Computed values

Compound  Space group  Case  measured  Theory  Remark  Result
tetragonal BeO2Zn  I-42d, tetragonal  (100) biaxial strain, ε = +0.5%  -  HSE06+BSE  -  refractive index at λ = 589 nm from the Bethe–Salpeter equation 1.962
tetragonal Ni2PbPt  I-4m2, tetragonal  -  -  DFT-r2SCAN  -  calculated density 14.66 g/cm³; ⟨dNN⟩ 2.750 angstrom; lattice parameter along the a axis 3.891 angstrom; length of lattice vector c 7.776 angstrom; average Pb-site bond length (12 nearest neighbors) 2.750 angstrom
vacancy-ordered double perovskite cesium zirconium bromide  -  -  Cs2ZrBr6 (Fm-3m): optical gap = 3.76 eV (nanostructure, UV-visible absorption onset)  DFT-HSE06  -  calculated direct band gap 4.046 eV
trigonal H6LiNa2Rh  P-3m1, trigonal  (0001) biaxial strain, ε = +0.8%  -  DFT-r2SCAN  without LO-TO splitting  maximum zone-center phonon frequency (no LO-TO splitting) 1916 cm⁻¹
rhombohedral Ga2N5Sc2Y  R-3m, rhombohedral  -  -  PET-OMAD-S (machine-learned potential)  -  K0 192 GPa
tetragonal B3N2P  I-4m2, tetragonal  (110) biaxial strain, ε = -1.5%  -  DFT-r2SCAN  -  strain component in the direction normal to (110) 0.650 %
orthorhombic ordered In0.5Ga0.5N  Pmn21, orthorhombic  -  -  DFT-r2SCAN  -  lowest optical phonon frequency at Γ (imaginary shown as negative) 98.78 cm⁻¹; direction-averaged lattice contribution to the thermal conductivity at 300 K 66.57 W m-1 K-1; average κL at 300 K (isotopically pure) 70.51 W m-1 K-1
Zr4AlN3  Pm-3m  -  -  MACE-MPA-0 (machine-learned potential)  -  K0 171 GPa